Calculated properties

Ba1 Bi1 Cu1 S3 in P2_1/m, #11; r2SCAN; volume: 25.3 Å³/atom
Br1 La1 Se1 in Pnma, #62; HSE06; calculated smallest direct gap: 2.282 eV
PtGe in P63/mmc; WC; calculated band gap: 0.00 eV [measured: PtGe (phase not stated): band gap 0 eV (a metal, no gap)]
Cu1 In4 Mn1 Se8 in R3m, #160; r²SCAN+rVV10; density of states within about 0.4 eV of the Fermi level: 0.189 states/eV per atom; spin polarisation near the Fermi level: 75.73 %; largest spin moment on one atom: 4.205 μB
As1 Ga1 In4 N4 in I-4m2, #119; MACE-MPA-0 (machine-learned potential); formation energy: 0.00 eV/atom
Cu4 Pb1 S4 Se2 Sn1 in Cm, #8; r2SCAN; density: 5.559 g/cm³; mean distance to the nearest neighbour: 2.344 Å; lattice constant a: 6.762 Å; lattice constant b: 11.93 Å; lattice constant c: 6.761 Å; β of the conventional cell: 108.4 °
Gd1 In1 S2 in R-3m, #166; HSE06; volume: 26.4 Å³/atom
Rh2O3(II)-type Fe2O3 in Pbcn, #60, -2.25% biaxial strain in the (100) plane; rigid-ion Morse (force field); volume: 9.0 Å³/atom [measured: unstrained Fe2O3 (R-3c): volume 10.09 Å³/atom (diffraction)]
RuNi3Al4 in P4/mmm; PBEsol; density of states within about 0.2 eV of the Fermi level: 0.371 states/eV per atom; shear modulus (Hill average): 96.77 GPa; Young's modulus (Hill average): 247.2 GPa; elastic constant C11: 275.2 GPa; elastic constant C12: 134.8 GPa; elastic constant C13: 144.6 GPa
V8 W1 in I4/mmm, #139; PET-OMAD-S (machine-learned potential); shear modulus (Hill average): 16.83 GPa; Young's modulus (Hill average): 48.94 GPa; elastic constant C11: 236.2 GPa; elastic constant C12: 146.0 GPa; elastic constant C13: 144.0 GPa; elastic constant C33: 242.3 GPa
Bi4 Co1 P4 Rh3 in P1, #1; LAK; density of states within about 0.4 eV of the Fermi level: 0.196 states/eV per atom
La4 Pt1 Se3 in Cmmm, #65, +1% uniaxial strain along [010]; r2SCAN; calculated band gap: 0.00 eV
Hf2 N4 Sc3 in R-3m, #166, +0.5% uniaxial strain along [0001]; r2SCAN; lattice constant a: 3.196 Å; lattice constant c: 39.57 Å; density: 7.799 g/cm³; mean distance to the nearest neighbour: 2.242 Å; shortest distance from Sc to its first shell of neighbours: 2.225 Å; longest distance from Sc to its first shell of neighbours: 2.263 Å
K3AuS2 in R32; PBEsol (remark: doubtful: the cell is unstable against strain in DFT); elastic constant C11: 20.03 GPa; elastic constant C12: 17.03 GPa; elastic constant C13: 12.74 GPa; elastic constant C33: 26.03 GPa; elastic constant C44: -4.58 GPa
Ni2AuCuSn4 in P-3m1; MACE-MPA-0 (machine-learned potential); lowest optical phonon at the zone centre (negative if imaginary): 57.96 cm⁻¹
Al2 Ge1 Mn1 O6 in R3, #146, on the lattice of MnAl2SnO6; HISS; magnetic moment: 0.50 μB/atom
As4Se5 in P21/m; PET-OMat-S+D3(BJ) (machine-learned potential); bulk modulus: 15 GPa
Al1 K1 O4 Si1 in I-4, #82; PBEsol; hole mass (harmonic mean over directions): 2.482 m_e; median energy of the optical transitions: 12.33 eV
Al3 As1 Ga1 N3 in P3m1, #156; WC; density of states within about 0.2 eV of the Fermi level: 0.159 states/eV per atom
Se3 Sn2 Sr1 in Immm, #71, -2.4% uniaxial strain along [010]; HLE17; calculated smallest direct gap: 1.319 eV
Cd1 S3 Se2 Zn4 in I-4m2, #119; PBEsol (remark: without LO-TO splitting); highest zone-center phonon: 315 cm-1
Ni2CoSi in F-43m; HSEsol; lowest optical phonon at the zone centre (negative if imaginary): 210.8 cm⁻¹
Ga2Al2P3Sb in Cm; PBEsol; calculated band gap: 0.66 eV
Fe2 O9 Sr3 Zr1 in P4/mmm, #123; TM; density of states within about 0.4 eV of the Fermi level: 0.229 states/eV per atom; spin polarisation near the Fermi level: -34.33 %; largest spin moment on one atom: 2.937 μB